DFT results

In experiments on AgAl (R-3m), the volume is 17.18 Å³/atom (diffraction). When AgAl intermetallic (P42/mmc) is calculated with PET-OMAD-S (machine-learned potential), the volume is 16.1 Å³/atom.
When ordered InP0.6As0.4 (I-4m2) is calculated with SOGGA, the volume is 26.2 Å³/atom.
When ordered CdGe0.5Si0.5N2 (I-4) is calculated with MACE-MPA-0+D3(BJ) (machine-learned potential), the elastic constant C44 is 99.00 GPa, the Poisson's ratio (Hill average) is 0.322, the longitudinal speed of sound in a polycrystal is 6.210 km/s, the transverse speed of sound in a polycrystal is 3.180 km/s and the elastic Debye temperature is 457.1 K.
When Hg4BeS4Se (R3m) is calculated with r²SCAN (remark: doubtful: the gap is so narrow that the bands may be inverted), the hole mass (harmonic mean over directions) is 0.094 m_e.
When BaRuNiAs2 (barium ruthenium nickel arsenide) (I-4m2) is calculated with HSE, the calculated band gap is 0.00 eV.
When HfAuAl intermetallic (F-43m) is calculated with r²SCAN, the hole mass (harmonic mean over directions) is 0.940 m_e.
When HfPt2Ga (P63/mmc) (+1.5% biaxial strain in the (11-20) plane, other dimensions held) is calculated with HSE, the density of states within about 0.2 eV of the Fermi level is 0.309 states/eV per atom, the energy relative to the unstrained cell is 10.39 meV/atom and the mean in-plane stress, positive in tension is 6.264 GPa.
We ran EAM (force field) on Pt2AgAu5 intermetallic (I4/mmm) (under uniaxial strain of -1% in the [110] direction) and found that its energy relative to the unstrained cell is 0.290 meV/atom and its uniaxial stress, positive in tension is -0.567 GPa.